DFT results

Mg2RhAl3 (R-3m) by SevenNet-l3i5 (machine-learned potential) => energy of formation -0.47 eV/atom
orthorhombic Co3In2Ge (Cmmm) by r²SCAN+rVV10 => volume 13.7 Å³/atom
orthorhombic LaNi2PO (Cmcm) by optPBE-vdW => energy of formation -1.55 eV/atom
monoclinic Hf3SnSe6Te2 (P2/m) by r2SCAN (remark: doubtful: it includes the strain energy of another functional's geometry) => energy of formation -1.14 eV/atom
NbRh2Al3 (P4/mmm), +2% biaxial strain in the (001) plane, other dimensions held by PET-OMat-S (machine-learned potential) => lowest optical phonon at the zone centre (negative if imaginary) 98.14 cm⁻¹
trigonal InAlP2 (P3m1), at a pressure of 4 GPa by PBEsol => theoretical band gap 1.32 eV; vs measured: In0.5Al0.5P (zincblende random alloy, F-43m): smallest direct gap = 2.6 eV (film, low-temperature optical absorption)
TaCoSi (F-43m) by PET-OMat-S (machine-learned potential) (remark: without LO-TO splitting) => top optical phonon 320 cm-1
tetragonal SrCu2SiS4 (I-42m) by HSE06 => theoretical smallest direct gap 2.555 eV; vs measured: SrCu2SiS4 (P31): smallest direct gap = 3.4 eV (powder, diffuse reflectance)
tetragonal BaZrN2 (I-42d) by PBEsol => theoretical smallest direct gap 2.194 eV; vs measured: BaZrN2 (P4/nmm): smallest direct gap = 1.99 eV (298 K, diffuse reflectance)
hexagonal Li6AsP (P-6m2) by r2SCAN => volume 15.2 Å³/atom
ZnVF6 (P312) by PBEsol => bulk modulus 58 GPa
Rb2NaInF6 (I4/m) by r2SCAN (remark: doubtful) => volume 16.2 Å³/atom
rhombohedral Sr2CuSi (R3m) by HSE06 (remark: doubtful) => mean Fermi velocity 4.062 10⁵ m/s
trigonal AlNH2 (P3m1) by HSE06+D3(BJ) => theoretical smallest direct gap 6.417 eV
rhombohedral ScNiF6 (R-3), at a pressure of 6 GPa by r2SCAN => net moment 0.38 μB/atom
Al2CO (I-42d), +2% uniaxial strain along [100] by PBEsol (remark: without LO-TO splitting) => top optical phonon 799 cm-1